Computed values

LaYAu2Si2 (P-3m1) / r2SCAN meta-GGA / colour parameter L* 72 / CIE 1976 a* coordinate 7 / b* coordinate in CIELAB colour space 8 / C* 11
K2Co3(SO4)3(OH)2·2H2O (Cmc21, no. 36) / r2SCAN+U / K/G 1.89 / speed of longitudinal sound waves 5.09 km/s / shear sound velocity 2.83 km/s / Debye velocity 3.16 km/s / Debye temperature (Θ_D) 423 K / minimum lattice thermal conductivity κ_min 1.2 W/mK
AgZn4Ga3 (C2/m, no. 12) / r2SCAN meta-GGA / modulus of rigidity 14.3 GPa / E-modulus 40.2 GPa / Poisson's ratio (μ) 0.40 / volumetric mass density 7.47 g/cc / modulus of hydrostatic compression 63.1 GPa / universal anisotropy index A^U 10
TiVMn2 (P4/mmm, no. 123) / r2SCAN meta-GGA / V/N 13.3 Å3/atom
LuCuZrS4 (Imma, no. 74) / r2SCAN meta-GGA / mean Bader effective charge Q_B of Lu 1.96 e / mean Bader effective charge Q_B of Cu 0.63 e / mean Bader effective charge Q_B of Zr 2.17 e / mean Bader effective charge Q_B of S -1.19 e
Zr3Cu6Ga5 (Immm) / r2SCAN meta-GGA / interband part of Im ε(ω) at a photon energy of 3 eV 12 / interband part of Im ε(ω) at a photon energy of 5 eV 12
orthorhombic LaScO3 / HSE06 hybrid DFT / computed band gap E_g 5.85 eV [expt.: band gap 6.0 eV (onset of optical conductivity)]
CuMnCr4Se8 (F-43m, no. 216) / r2SCAN meta-GGA / D(E_F) 0.27 per eV per atom
Ca5In2As (I4/mcm, no. 140) / r2SCAN meta-GGA / product of resistivity and electron mean free path along the least favourable axis 250 ×10⁻¹⁶ Ω m²
Gd5Si4 (Pnma, no. 62) / r2SCAN meta-GGA / product of resistivity and electron mean free path along the least favourable axis 85.2 ×10⁻¹⁶ Ω m² / spin polarisation of the current 100 %
SrAgScTe3 (Cmcm) / r2SCAN+rVV10 / incompressibility 44 GPa
La6CoIr2Pt (R3) / r2SCAN meta-GGA / interband part of Im ε(ω) at a photon energy of 0.5 eV 48 / interband part of Im ε(ω) at a photon energy of 0.75 eV 38 / interband part of Im ε(ω) at a photon energy of 1 eV 35 / interband part of Im ε(ω) at a photon energy of 1.25 eV 26 / interband part of Im ε(ω) at a photon energy of 1.5 eV 24 / interband part of Im ε(ω) at a photon energy of 2 eV 15
C12H10BiCl3N2 (P-1, no. 2) / r2SCAN+SOC / VB spin splitting 0.00 meV / VB spin-splitting coefficient α 0.00 eV Å / energy separation of the spin-split conduction bands 0.00 meV / conduction band spin splitting parameter α_c 0.00 eV Å
Mg2ZnGa (P4/mmm, no. 123) / r2SCAN meta-GGA / V/N 18.0 Å3/atom
Ta3VW (C2/m, no. 12) / r2SCAN meta-GGA / mean Bader effective charge Q_B of Ta 0.20 e / mean Bader effective charge Q_B of V 0.45 e / mean Bader effective charge Q_B of W -1.06 e
Nb3WSe8 (Cm, no. 8) / r2SCAN+rVV10 / elastic constant C11 45.7 GPa / elastic constant C12 12.0 GPa / elastic constant C13 14.2 GPa / elastic constant C22 168 GPa / elastic constant C23 45.1 GPa / elastic constant C33 157 GPa